Ta2TiC3 (P-3m1), -0.75% biaxial strain in the (11-20) plane by DFT-PBE → strain along the (11-20) plane normal 0.441 %
Cd7SnS2Se6 (P4mm) by rSCAN (remark: doubtful: it includes the strain energy of another functional's geometry) → formation enthalpy -0.61 eV per atom
AlInScN3 (Cm), -2.4% biaxial strain parallel to (001) by DFT-PBEsol → cell volume per atom 10.6 Å3/atom
Ag3LiCl2Br2 (P4mm), uniaxially strained by +1% along [100] by DFT-PBE → cell volume per atom 23.0 Å3/atom
tetragonal BaO2 (I4/mmm) by DFT-PBEsol (remark: without LO-TO splitting) → highest Γ-point phonon frequency 915 cm^-1; vs measured: highest zone-centre phonon = 843 cm⁻¹ (powder, Raman)
Ca2Ge (P63/mmc) by DFT-PBEsol → DOS within ~0.2 eV of E_F 0.087 states/eV per atom
spinel Ti2MgO4 by DFT-r2SCAN → length of lattice vector a 8.491 Å, mass density 3.994 g/cm3, mean nearest-neighbour (NN) spacing 1.984 Å, distance from titanium to the closest atom in its first coordination shell 2.058 Å, largest Ti–ligand distance in the first coordination shell 2.058 Å; vs measured: a = 8.474 Å (spinel, normal spinel), density = 4.05 g/cm³ (spinel, pycnometry)
ordered Ga0.75Al0.25N (P-43m), +3% biaxial strain parallel to (110) by PET-OMat-S (machine-learned potential) → cell volume per atom 12.0 Å3/atom
Pt2NaS3 (R-3m) by DFT-PBEsol (remark: doubtful) → low-frequency dielectric constant 13.6
PbSrO2 (P4/mmm) by DFT-r2SCAN (remark: doubtful: it includes the strain energy of another functional's geometry) → formation enthalpy -2.07 eV per atom
NbTaO5 (P2/m), -1.2% biaxial strain parallel to (001) by DFT-r2SCAN → largest O–ligand distance in the first coordination shell 1.919 Å, strain along the (001) plane normal 0.942 %
Mo3Se2S4, sheet by DFT-r2SCAN → ionisation energy 5.92 eV
Sn3Cu2AuNi6 (P-3m1), +1% biaxial strain parallel to (0001) by DFT-PBEsol → DOS within ~0.4 eV of E_F 0.547 states/eV per atom, ΔE vs. the undeformed cell 2.677 meV atom⁻¹, average of the two in-plane principal stresses (tension taken as positive) 3.201 GPa
ordered IrPdGe0.25Si1.75 (Pm), applied [010]–[001] shear of +4.5% by DFT-r2SCAN → DOS within ~0.4 eV of E_F 0.214 states/eV per atom, ΔE vs. the undeformed cell 7.674 meV atom⁻¹, shear stress component 3.683 GPa
PbHfSrBaO6 (P4_2/mmc) by DFT-PBEsol → elastic stiffness c33 289.4 GPa, elastic stiffness c44 68.80 GPa
HfZrNbN3 (Imm2), +2.25% biaxial strain in the (100) plane by DFT-PBE → cell volume per atom 11.9 Å3/atom